DFT-PBEsol predicts that Zr$_{2}$Hf$_{2}$C$_{3}$N [R$\bar{3}$m, No. 166] has an electronic density of states near the Fermi level (within about 0.2 eV) of 0.155 states/eV per atom.
DFT-PBEsol predicts that BaCa$_{5}$O$_{6}$ [C2/m, No. 12] (under biaxial strain of +1.5% in the (001) plane) has an energy difference ΔE with respect to the unstrained lattice of 3.919 meV per atom and a mean in-plane stress (negative in compression) of 3.002 GPa.
DFT (r2SCAN) gives Ta$_{3}$Ni [Pm$\bar{3}$n, No. 223] a min. optical phonon freq. at Γ (imag. as negative) of 91.03 cm^-1.
DFT (r2SCAN) predicts that AgIrS2 [P-3m1] has a formation energy from the elements of -0.30 eV atom⁻¹.
r²SCAN+D3(BJ)-ATM gives Al3Mo2Cu [P4/mmm] (+1% biaxial strain in the (001) plane) a volume per atom of 14.8 Å^3/atom.
SevenNet-0 (machine-learned potential) gives Rh2HgGa [P42/mmc] a min. optical phonon freq. at Γ (imag. as negative) of 26.90 cm^-1.
optPBE-vdW gives Sr$_{2}$UCu$_{2}$S$_{5}$ [C2/m, No. 12] (+4.5% shear, axes [001] and [010]) a magnetization M of 0.20 μ_B/atom.
DFT-PBEsol predicts that IrMn [P4/mmm, No. 123] has a unit cell dimension a of 2.660 Å, a lattice parameter c of 3.579 Å, a ρ of 16.20 g cm⁻³, an average nearest-neighbor distance ⟨d$_{NN}$⟩ of 2.596 Å, a shortest Mn–neighbor distance in the first coordination shell of 2.596 Å and a maximum distance from Mn to its first-shell neighbors of 2.660 Å. Experiment gives it a = 2.726, c = 3.643 Å (diffraction).
DFT-PBEsol gives Al$_{2}$SiO$_{5}$ [Cmcm, No. 63] an electron effective mass of 0.40 m_0.
PET-OMat-S (machine-learned potential) gives LaCrH6 [R-3m] a formation energy from the elements of -0.21 eV atom⁻¹.
HSEsol gives Co6Al5Si [Cmmm] a magnetization M of 0.25 μ_B/atom.
hybrid DFT (HSE06) gives rock-salt lead selenide [Fm$\bar{3}$m, No. 225] (at 2 GPa) a volume per atom of 28.3 Å^3/atom. When PbSe (Fm-3m) at ambient pressure is measured, the volume is 28.45 Å³/atom (120 K, diffraction).
r²SCAN+D3(BJ) predicts that tetragonal calcium titanate [I4/mcm, No. 140] (ε_[110] = +1.5%, uniaxial) (remark: doubtful) has an electron effective mass of 0.82 m_0.
DFT-PBEsol gives GaAl5P5Sb [P3m1] (on the lattice of GaAl5P5As) a calculated energy gap of 0.00 eV.
DFT-PBEsol gives Zr$_{3}$Pd$_{3}$Al$_{2}$Ga [Amm2, No. 38] (Amm2 atomic arrangement with 50% mixed pairs) a calculated energy gap of 0.00 eV.
WC predicts that Sr4CaZn [P4/mmm] (-3.6% biaxial strain in the (001) plane, other dimensions held) has an electronic density of states near the Fermi level (within about 0.2 eV) of 1.108 states/eV per atom.
BEEF-vdW predicts that RuCu$_{2}$Al$_{3}$ [P$\bar{3}$m1, No. 164] has a min. optical phonon freq. at Γ (imag. as negative) of 120.0 cm^-1.
EAM (force field) predicts that Ta$_{3}$W [Immm, No. 71] (+3.6% shear, axes [100] and [010]) has an energy difference ΔE with respect to the unstrained lattice of 7.072 meV per atom and a shearing stress of 3.627 GPa.
SevenNet-l3i5 (machine-learned potential) gives Mo3Co3Pt2 [Pmm2] (remark: without LO-TO splitting) a highest Γ-point phonon frequency of 256 cm^-1.
B3PW91 predicts that TlMnF3 [Pm-3m] (+2% uniaxial strain along [001], other dimensions held) has a calculated energy gap of 4.51 eV.
WC gives BaEuCu$_{2}$Se$_{2}$F$_{2}$ [P4mm, No. 99] a magnetization M of 0.87 μ_B/atom.
DFT-PBEsol gives MnNi$_{5}$ [P$\bar{6}$2m, No. 189] (under biaxial strain of -2.25% in the (0001) plane) a volume per atom of 10.3 Å^3/atom.
DFT (r2SCAN) predicts that Li$_{3}$VSSe$_{3}$ [R3m, No. 160] (remark: without LO-TO splitting) has a highest Γ-point phonon frequency of 505 cm^-1.
r²SCAN+D3(BJ) predicts that CsLaPb$_{2}$O$_{6}$ [P4/mmm, No. 123] has a volume per atom of 15.5 Å^3/atom.
rVV10 predicts that CSe2 [P42/mnm] (at 1 GPa) has an electron effective mass of 0.70 m_0.
DFT (r2SCAN) gives ZrSi$_{3}$C$_{4}$ [Amm2, No. 38] a K$_{0}$ of 189 GPa.
rev-vdW-DF2 gives In$_{3}$GaSe$_{3}$S [Cm, No. 8] a formation energy from the elements of -0.52 eV atom⁻¹.
WC gives CoAu$_{2}$Pd [P4/mmm, No. 123] an atomic orbital magnetic moment (most magnetic element) of 0.063 Bohr magnetons.
DFT-PBEsol predicts that AgNa$_{4}$Cl$_{5}$ [Immm, No. 71] has a volume per atom of 21.6 Å^3/atom.
EAM (force field) gives ZrPtAu$_{7}$ [Imm2, No. 44] a G$_{VRH}$ of 20.01 GPa, an E$_{VRH}$ of 57.42 GPa, a ν$_{H}$ of 0.435, a longitudinal sound speed in the polycrystalline material of 3.162 km s⁻¹, a transverse sound velocity v$_{t}$ of the polycrystalline aggregate of 1.075 km s⁻¹ and a Debye temperature from elastic wave velocities of 139.6 K.
MS1 predicts that MoRuIrO$_{6}$ [P3m1, No. 156] (under biaxial strain of -3.6% in the (0001) plane) (remark: doubtful: the cells may be in different spin or electronic states, so their differences needn't come from the stated change) has an electronic density of states near the Fermi level (within about 0.2 eV) of 0.196 states/eV per atom, a spin polarization near the Fermi level of 48.87 % and a highest spin magnetic moment among all atomic sites of 1.557 Bohr magnetons.
RPA@r²SCAN predicts that BiGaTeO$_{6}$ [P312, No. 149] has a formation energy from the elements of -1.52 eV atom⁻¹.